In the lab, W (Im-3m) shows a plasma energy of 6.2 eV (295 K, Drude fit). When cubic W (Im-3m) is calculated with r2SCAN, from the optical spectrum, the plasma frequency of the Drude term is 7.52 eV.
When Y2Hg9Ge4F24 (P-1) (wavelength: 633, thickness: 10) is calculated with r2SCAN+D4, from the optical spectrum, the plasma frequency of the Drude term is 4.49 eV.
We ran r2SCAN+rVV10, from the optical spectrum on rhombohedral BiScSe$_2$ (R-3m) and found that its plasma frequency of the Drude term is 4.09 eV.
When rhombohedral O$_6$Rb$_{12}$W (R-3) is calculated with r2SCAN, from the optical spectrum, the plasma frequency of the Drude term is 1.97 eV.